DFT results

MACE-MPA-0 (machine-learned potential) gives Ca2TiSiO6 (space group P4/mmm) (-2.25% uniaxial strain along [001]) a mean atomic volume of 10.4 Å³ per atom. Experiment gives unstrained Ca2TiSiO6 (Fm-3m) a volume of 10.17 Å³/atom (diffraction). MS2 predicts that YNbO₄ (space group #109) (remark: doubtful: it includes the strain energy of another functional's geometry) has a formation energy per atom of -3.25 eV per atom. MEAM (force field) gives PtAl (space group #166) a K0 of 213 GPa. PBE predicts that PbSrTi2O6 (space group P4mm) (+3% uniaxial strain along [110], other dimensions held) has a mean NN distance of 2.052 Å, a minimum first-shell coordination distance d_min of Ti of 1.795 Å and a d_max from Ti to its first coordination shell of 2.009 Å. PBEsol predicts that Sr₂ZrPbO₆ (space group #123) (keeping the Ba₂ZrPbO₆ lattice) has a mean NN distance of 2.274 Å and an avg. NN distance at the Sr site (12 neighbors) of 2.994 Å. r²SCAN gives FeB-type HfSi (space group Pnma) an electronic density of states near the Fermi level (within about 0.2 eV) of 0.197 states/eV per atom. PBEsol predicts that W₂Nb₃ (space group #69) has an elastic Debye temperature θD of 325.1 K. PBE gives MnCoSn₄ (space group #97) (remark: doubtful) an a-axis lattice constant of 6.582 Å, a unit-cell edge length c of 5.374 Å, a volumetric mass density of 8.398 g cm⁻³, a mean NN distance of 2.768 Å, a minimum first-shell coordination distance d_min of Mn of 2.687 Å and a d_max from Mn to its first coordination shell of 2.808 Å. PBEsol+D3(BJ) predicts that SnCdTe₂ (space group #123) has a minimum optical phonon frequency ω_min at the Γ point (imaginary modes negative) of 30.65 1/cm. PET-MAD-S 1.6 (machine-learned potential) gives thortveitite-type Cd₂As₂O₇ (space group #12) (+0.75% isotropic strain within the (001) plane) a mean atomic volume of 13.8 Å³ per atom. In the lab, unstrained Cd2As2O7 (C2/m) shows a volume of 13.55 Å³/atom (293 K, diffraction). PBE gives Pb₃Ti₂SnO₉ (space group #6) (+0.8% [010] uniaxial strain) a strain-induced change in total energy of 0.316 meV/atom and an applied uniaxial stress (σ > 0 for tension) of 0.864 GPa. MACE-MPA-0 (machine-learned potential) predicts that ZrTaC₂ (space group #166) (-1% [0001] uniaxial strain) has a strain-induced change in total energy of 1.861 meV/atom and an applied uniaxial stress (σ > 0 for tension) of -4.960 GPa. WC predicts that Cd₂MgS₃ (space group #156) (+2.4% isotropic strain within the (0001) plane) has a conduction-band effective mass of 0.15 m_0. PBE gives YGa4AlN6 (space group P3m1) a hole effective mass mh* harmonically averaged over directions of 0.609 m_0. PBEsol predicts that hcp Mg (space group P63/mmc) (-3.6% biaxial strain in the (11-20) plane) has a strain perpendicular to the (112̄0) plane of 3.944 %. r²SCAN predicts that SnGeSi4 (space group P3m1) has a K0 of 79 GPa. PBEsol predicts that a sheet of Al6TeSe3S2 (on the lattice of Ga6TeSe3S2) (remark: doubtful) has a CBM depth below vacuum of 3.99 eV. LDA gives La2GaAlO6 (space group C2/m) a conduction-band effective mass of 0.68 m_0. PBEsol+SOC predicts that NaSb (space group #123) has an average Fermi velocity of 10.94 10⁵ m/s. MACE-MPA-0 (machine-learned potential) gives MnFePtNi (space group #99) (remark: without LO-TO splitting) a highest phonon wavenumber at q = 0 (without LO–TO splitting) of 236 1/cm. PBE gives TaTi3Si4 (space group Pmmm) (remark: doubtful: it includes the strain energy of another functional's geometry) a formation energy per atom of -0.44 eV per atom. PBE+D3(BJ) gives In4AsSb3 (space group P-43m) a formation energy per atom of -0.06 eV per atom. LDA predicts that Ga₂AlBN₄ (space group #25) has a hole effective mass mh* harmonically averaged over directions of 1.453 m_0. PBE+D3(BJ) predicts that ordered AlSe₀.₅S₀.₅ (space group #187) has a conduction-band effective mass of 0.81 m_0. WC gives IrRhCo₂ (space group #10) an electronic density of states near the Fermi level (within about 0.2 eV) of 1.481 states/eV per atom, a spin polarization near the Fermi level of -39.88 % and a maximum site-projected spin moment of 1.828 μB. PBEsol gives FeCoPt (space group #107) an average Fermi velocity of 2.978 10⁵ m/s, a spin polarization near the Fermi level of -55.53 %, a maximum site-projected spin moment of 2.728 μB, a direction-averaged ωp of 6.011 eV, a Drude plasma frequency for light polarized in the basal plane of 6.369 eV and a Drude ħω_p (c-axis component) of 5.224 eV. PET-MAD-S 1.6 (machine-learned potential) predicts that ordered Ge₀.₁Si₀.₉ (space group #8) has a K0 of 86 GPa. PET-OMAD-S (machine-learned potential) gives ZrSn₃Te₈ (space group #166) a VRH shear modulus G of 11.34 GPa, a modulus of elasticity (Hill average) of 30.03 GPa, a stiffness matrix element C11 of 47.51 GPa, a stiffness matrix element C12 of 22.12 GPa, a stiffness matrix element C13 of 20.43 GPa and a stiffness matrix element C33 of 36.62 GPa. PBE gives a 2D slab of GeSc₂S₄ (remark: doubtful) an E_vac − E_VBM of 6.34 eV. PBEsol gives Ta₃PtSi₄ (space group #6) (biaxially strained by +2% in the (001) plane, cell otherwise fixed) a mean NN distance of 2.501 Å, a minimum first-shell coordination distance d_min of Pt of 2.396 Å and a d_max from Pt to its first coordination shell of 2.418 Å. PBEsol predicts that ordered Cd₀.₇₅Zn₀.₂₅Se (space group #6) (under 4 GPa pressure) has a minimum optical phonon frequency ω_min at the Γ point (imaginary modes negative) of 19.17 1/cm. PBEsol predicts that WSiC2 (space group P63mc) has an a-axis lattice constant of 3.083 Å, a unit-cell edge length c of 11.21 Å, a volumetric mass density of 8.486 g cm⁻³ and a mean NN distance of 1.932 Å.